Calculated properties

## Rb2SeI6 (Fm-3m)
HSE06 hybrid DFT results
conduction-band effective mass: 0.27 mₑ

## TiMn2Se6 (P-3m1), at 1 GPa
rev-vdW-DF2 results
net magnetic moment μ: 0.6 μB per atom

## W3Cr3C2N4 (P3m1), on the lattice of Nb3Cr3C2N4
HSE06 hybrid DFT results
density of states N(E) averaged over approximately E_F ± 0.4 eV: 0.343 states/eV per atom
spin polarization near the Fermi level: 13.31 %
maximum atom-resolved spin moment: 2.722 Bohr magnetons

## MnPd8 (I4/mmm)
GGA-PBEsol results
remark: without LO-TO splitting
maximum zone-center phonon frequency (no LO-TO splitting): 211 cm⁻¹

## NdGdO2 (R-3m)
rMS-RPBEl results
remark: doubtful: it includes the strain energy of another functional's geometry
formation energy per atom: -2.7 eV/atom

## Pb4MgS2Se3 (R-3m)
PET-OMat-S (machine-learned potential) results
bulk modulus K: 50 GPa

## MoCuF6 (R-3)
MS-B86bl results
calculated E_gap: 0.0 eV

## Sb2O3 (P63mc)
HSE06 hybrid DFT results
conduction-band effective mass: 0.43 mₑ

## ZnSnEu3Te5 (R3m), at 0.5 gigapascals
r2SCAN meta-GGA results
calculated E_gap: 0.0 eV

## HfBa2STe2Se (Immm)
GGA-PBEsol results
remark: doubtful: the gap is so narrow that the bands may be crossed or inverted
calculated E_gap: 0.1 eV

## MnGe3Te4 (R-3m)
HSE12 results
net magnetic moment μ: 0.6 μB per atom

## K2ZrTiO6 (Cm), +1.6% uniaxial strain along [100], other dimensions held
GGA-PBEsol results
elastic strain energy: 1.541 meV/atom
σ (uniaxial, tension positive): 2.314 GPa

## PtFe (Pmma)
MVS results
net magnetic moment μ: 0.0 μB per atom
experiment: PtFe (P4/mmm): net moment = 1.7 μB/atom

## Lu2Ba2O5 (Ima2), +1.5% (100) biaxial strain, out-of-plane dimension fixed
r2SCAN meta-GGA results
remark: doubtful
m_h* (harmonic average over directions): 0.905 mₑ

## CuCoRu2Ti4 (Amm2)
rev-vdW-DF2 results
density of states N(E) averaged over approximately E_F ± 0.2 eV: 0.765 states/eV per atom

## CuPd7 (I4/mmm)
optB88-vdW results
density of states N(E) averaged over approximately E_F ± 0.2 eV: 1.472 states/eV per atom

## SnV (P6/mmm), -2% equibiaxial strain in (10-10)
vdW-DF results
density of states N(E) averaged over approximately E_F ± 0.2 eV: 0.805 states/eV per atom

## MoZr2Ge2 (P4/mbm), +2% equibiaxial strain in (100)
MACE-MPA-0 (machine-learned potential) results
elastic strain energy: -1.347 meV/atom
mean in-plane stress σ_∥ (positive = tensile): 1.870 GPa

## cubic perovskite MoBaO3 (Pm-3m)
r2SCAN meta-GGA results
R(589 nm): 80.85 %
refractive index n (λ = 589 nm): 0.137
absorption index k at 589 nm: 1.254
refractive index n (λ = 193 nm): 2.063
absorption index k at 193 nm: 0.604

## Hf2Ti2Cd2AlGa (Pmm2)
r2SCAN+SOC results
density of states N(E) averaged over approximately E_F ± 0.4 eV: 0.779 states/eV per atom

## Mn4PbSe2Te3 (I-4m2)
PBEsol+DMFT results
calculated E_gap: 1.4 eV

## C40 CrSi2 (P6222), +2% uniaxial strain along [11-20]
GGA-PBEsol results
calculated E_gap: 0.3 eV
experiment: unstrained CrSi2 (P6222): band gap = 0.3 eV (approximate)

## Pt2Fe (I41/amd), without spin polarization
GGA-PBEsol results
cell volume per atom: 13 A^3/atom

## Sr4CaZn (P4/mmm), -1.2% biaxial strain in the (001) plane
r2SCAN meta-GGA results
cell volume per atom: 44 A^3/atom